Computed values

compound, space group, case, theory, remark, result, experiment
Ag2SnH6, Fm-3m, -, r2SCAN+SOC, -, cell volume per atom 11.0 Å³ per atom, -
anatase TiO2, I41/amd, "+1.5% uniaxial strain along [100], other dimensions held", GGA-PBEsol, -, lowest zone-center optical phonon frequency (negative if imaginary) 102.7 cm^-1; direction-averaged optical dielectric constant 6.684; direction-averaged n(0) 2.585, "unstrained TiO2 (anatase, I41/amd): electronic permittivity = 6.25 (single crystal, from square of refractive index), refractive index = 2.6 (at 589 nm, single value)"
AgTi4, I4/mmm, -, HSE06, -, lowest zone-center optical phonon frequency (negative if imaginary) 103.9 cm^-1, -
AlIn3Si2S2, C2, -, revTPSS, doubtful: it includes the strain energy of another functional's geometry, enthalpy of formation -0.16 eV per atom, -
Al3Si2N3O4, I-4m2, -, HSE06, -, enthalpy of formation -1.27 eV per atom, -
Nb3Co, Pm-3n, at the lattice parameters of Nb3Rh, LDA, -, DOS near EF (about ±0.2 eV) 0.916 states/eV per atom; maximum atom-resolved spin moment 0.000 μB, -
AgSbS2, Pnma, -, BEEF-vdW, -, hole conductivity effective mass (directional harmonic mean) 1.454 mₑ, -
MgGa2S2Te2, C2, -, GGA-PBEsol, -, conduction-band effective mass 0.23 mₑ, -
CrB-type ScSi, -, -, LDA, without LO-TO splitting, top zone-centre optical mode 401 cm^-1, -
Gd2AsO2, I4/mmm, -, r²SCAN, -, enthalpy of formation -2.86 eV per atom, -
Sr2CaGeO, P4/mmm, -, r2SCANh, doubtful: the cell and its end members may not have kept one structure, ΔH_mix relative to Ca3GeO (Pm-3m) and Sr3GeO (Pm-3m) 24.49 meV/atom, -
chalcopyrite MgSnAs2, I-42d, -, LDA, -, calculated band gap 0.51 eV, -
Ti2ZrVGe2, P-4m2, -1% (001) biaxial strain, r2SCAN+rVV10, -, DOS near EF (about ±0.2 eV) 0.832 states/eV per atom, -
KRbIn2As2O, Cm, "[010], [100] shear strain component = +2.25%", SOGGA, -, calculated band gap 0.78 eV, -
alpha-SnS, Pnma, -, r²SCAN, -, "calculated direct gap Eg,dir 1.463 eV", "smallest direct gap = 1.29 eV (orthorhombic layered Pmcn, 300 K, polarised photoluminescence)"
SnGe, Pmna, -, GGA-PBEsol, -, lowest zone-center optical phonon frequency (negative if imaginary) 33.11 cm^-1, -
antifluorite Mg2Si, -, -1% uniaxial deformation along [111], r²SCAN, -, E(ε) − E(0) 0.800 meV/atom; uniaxial stress (tension positive) -1.223 GPa, -
LiSrCuClF5, P1, -, SevenNet-0 (machine-learned potential), -, Hill shear modulus 16.59 GPa; E_VRH 44.19 GPa; highest Γ-point phonon frequency of the simulation cell 412.1 cm^-1; ΔH_mix relative to LiSrCuF6 (P312) and LiSrCuCl6 (P312) -4.977 meV/atom; polycrystalline Poisson's ratio ν (Hill average) 0.332; longitudinal sound velocity vl (polycrystalline) 4.286 km s⁻¹, -
NiRe2O8, P-3m1, "(0001) biaxial strain, ε∥ = +3%, ε⊥ = 0", r2SCAN+rVV10, without LO-TO splitting, top zone-centre optical mode 1022 cm^-1, -
Zn3S2Te, P3m1, -, PET-OMat-S+D3(BJ) (machine-learned potential), -, bulk elastic modulus 62 GPa, -
ordered MgSe0.25Te0.75, I-42m, -0.8% (001) biaxial strain, rMGGAC, -, "calculated direct gap Eg,dir 3.541 eV", -
Na2AgBi, Cmcm, -, r²SCAN, -, lowest zone-center optical phonon frequency (negative if imaginary) 42.14 cm^-1; average κL at 300 K 1.066 W m-1 K-1; average κL at 300 K (isotopically pure) 1.067 W m-1 K-1, -
CaY4, I4/m, -, PET-OMAD-S (machine-learned potential), -, lowest zone-center optical phonon frequency (negative if imaginary) 85.37 cm^-1, -
MgCaZn3Te5, Imm2, -, HSE06, -, "calculated direct gap Eg,dir 2.325 eV; hole conductivity effective mass (directional harmonic mean) 0.703 mₑ", -